DFT results

formula	space group	system	expt.	functional	remark	result
YAl3O6	C2/c	electrons	-	HSE06 with spin–orbit coupling	-	Seebeck coefficient α for a doping density of 1e+18/cm³ at 300 K -397 μV/K; Seebeck coefficient α for a doping density of 1e+19/cm³ at 300 K -207 μV/K; Seebeck coefficient α for a doping density of 1e+20/cm³ at 300 K -66 μV/K
tetragonal AlGaMgTe4	I-4, no. 82	-	-	r²SCAN	-	ordinary refractive index 2.642; index of refraction for c-polarized light 2.699
tetragonal ordered FeSe0.5S0.5	P4mm, no. 99	-	-	r2SCAN+rVV10 and HSE06	-	maximum thickness-shear electromechanical coupling coefficient k² 0.1 %; largest thin-film piezoelectric coefficient e_31,f 0.10 C/m2; maximum harvesting FOM (e_31,f)²/(ε_0ε_r) 0.21 GPa
tetragonal MnNd2BaS5	I4/mcm, no. 140	-	-	r2SCAN and PBEsol+U	-	static dielectric constant ε_0 21.8
AgTe3	Im-3m	-	-	r2SCAN+rVV10	-	√⟨u²⟩ per Cartesian component for Ag at 298 K 0.159 angstrom; √⟨u²⟩ per Cartesian component for Te at 298 K 0.119 angstrom
monoclinic AuSr2P	P21/m, no. 11	-	-	r2SCAN+rVV10	-	√⟨u²⟩ per Cartesian component for Sr at 0 K 0.044 angstrom; √⟨u²⟩ per Cartesian component for Au at 0 K 0.040 angstrom; √⟨u²⟩ per Cartesian component for P at 0 K 0.057 angstrom
monoclinic Sr4LaO10B3	Cm, no. 8	-	-	r²SCAN	signs depend on the cell's orientation	electro-optic tensor element r23 -0.65 pm/V; electro-optic tensor element r11 0.31 pm/V; electro-optic tensor element r51 0.16 pm/V; electro-optic tensor element r13 0.15 pm/V
cubic Sc3SbTe3	I4132, no. 214	at 300 K	-	r2SCAN+rVV10	-	cubic anharmonicity of the forces at classical thermal amplitudes as a percentage of the harmonic term 20; four-phonon scattering as a percentage of all scattering of heat-carrying phonons 6; wave-like tunneling share of κ_L in percent 10
orthorhombic ordered Mg0.75Cd0.25O	Pmn21, no. 31	at 300 K	-	r²SCAN	-	ω at 50% κ_ph accumulation (100 nm grains) 170 1/cm; ω at 90% κ_ph accumulation (100 nm grains) 311 1/cm
chalcopyrite In0.5Al0.5As	I-42d, no. 122	-	-	r²SCAN	-	bandgap temperature coefficient dE_g/dT at 300 K -0.42 meV/K; band gap ZPR -73 meV; band-gap renormalisation ΔE_g at T = 300 K -157 meV; thermal shift of the energy gap on going from 0 to 300 K -84 meV; directionally averaged high-frequency permittivity 9.80
monoclinic Pb3GeO5	P21, no. 4	-	-	r²SCAN	signs depend on the cell's orientation	ionic Pockels coefficient r61 1.08 pm/V; ionic Pockels coefficient r63 1.07 pm/V; ionic Pockels coefficient r32 -0.74 pm/V; ionic Pockels coefficient r43 -0.59 pm/V; ionic Pockels coefficient r22 -0.88 pm/V; ionic Pockels coefficient r52 -0.29 pm/V
cubic barium ruthenium trioxide	-	-	BaRuO3 (9-layer polytype, R-3m): highest zone-centre phonon 625 cm⁻¹ (single crystal, 300 K, Raman scattering)	r²SCAN	without LO-TO splitting	highest optical phonon frequency at Γ 469 1/cm
monoclinic Pb2SrO2Se	P21/m, no. 11	-	-	r²SCAN	-	√⟨u_a²⟩ of Sr at 298 K 0.114 angstrom; u_rms(Sr) along b at 298 K 0.113 angstrom; square root of the c-axis mean-square displacement (MSD) of Sr at 298 K 0.110 angstrom; √⟨u_a²⟩ of Pb at 298 K 0.113 angstrom; u_rms(Pb) along b at 298 K 0.100 angstrom; square root of the c-axis mean-square displacement (MSD) of Pb at 298 K 0.134 angstrom
orthorhombic Al4CoLa	Pmma, no. 51	n-type carriers	-	HSE06 with spin–orbit coupling	-	maximum power factor per unit relaxation time (PF/τ) at 300 K 7.1 ×10¹⁰ W/(m K² s); maximum power factor per unit relaxation time (PF/τ) at 600 K 16 ×10¹⁰ W/(m K² s); maximum power factor per unit relaxation time (PF/τ) at 900 K 17 ×10¹⁰ W/(m K² s)
Ba3Mg2Sb4	C2/m	-	-	HSE06 with spin–orbit coupling	-	300 K thermoelectric power (TEP) without doping -18 μV/K; 600 K thermoelectric power (TEP) without doping -18 μV/K; 900 K thermoelectric power (TEP) without doping -24 μV/K
CaGeSiO5	C2/c	-	-	r²SCAN	without LO-TO splitting	highest optical phonon frequency at Γ 988 1/cm